Calculated properties

In2GaAlN4 [Pm], +3% biaxial strain in the (010) plane, other dimensions held by MACE-MPA-0 (machine-learned potential) => strain energy 23.34 meV per atom, mean biaxial stress (tension positive) 8.857 GPa
orthorhombic CuNi₂Ir [Cmcm] by PBE => cell volume per atom 12.1 Å^3/atom
monoclinic TiSi₂O₆ [C2], on the lattice of Si2GeO6 by PBE => average nearest-neighbour interatomic distance 1.649 Å
TiTe2, sheet by PBEsol (remark: doubtful) => average nearest-neighbour interatomic distance 2.743 Å
hexagonal SbTaS₂Se₂ [P6̄m2], +0.5% uniaxial strain along [11-20] by PBE+D3(BJ) => average transverse strain -0.125 %
rhombohedral AlIn₂ScO₆ [R3], +1% uniaxial strain along [0001] by PBEsol => lattice parameter along the a axis 5.253 Å, cell length c 14.10 Å, mass density 5.878 g/cm3, average nearest-neighbour interatomic distance 1.986 Å, smallest first-neighbour distance of scandium 2.039 Å, maximum first-shell Sc–neighbour separation r_max 2.198 Å
B2 NiAl [Pm3̄m] by CHGNet 0.3.0 (machine-learned potential) => cell volume per atom 12.0 Å^3/atom [observed: volume 11.96 Å³/atom (diffraction)]
Pb2ZrSnO6 [I4mm] by LDA => effective mass of electrons 0.32 m0
cubic molybdenum disilicide [Fm3̄m] by PET-MAD-S 1.6 (machine-learned potential) => ΔE (vs. P6222 phase) 821.5 meV per atom
trigonal W₄SeTe₇ [P3m1], +2% biaxial strain in the (0001) plane by rev-vdW-DF2 => lattice parameter along the a axis 3.576 Å, cell length c 27.71 Å, mass density 9.242 g/cm3, average nearest-neighbour interatomic distance 2.720 Å, smallest first-neighbour distance of tellurium 2.743 Å, maximum first-shell Te–neighbour separation r_max 2.752 Å
tetragonal ZnAg [P4/mmm], started as P4/mmm by MACE-MPA-0 (machine-learned potential) (remark: doubtful) => E_form -0.05 eV atom⁻¹ [observed: ZnAg (Pm-3m): formation enthalpy -13 kJ/mol]
rhombohedral Ga₅NP₂As₂ [R3m] by PBE => cell volume per atom 20.1 Å^3/atom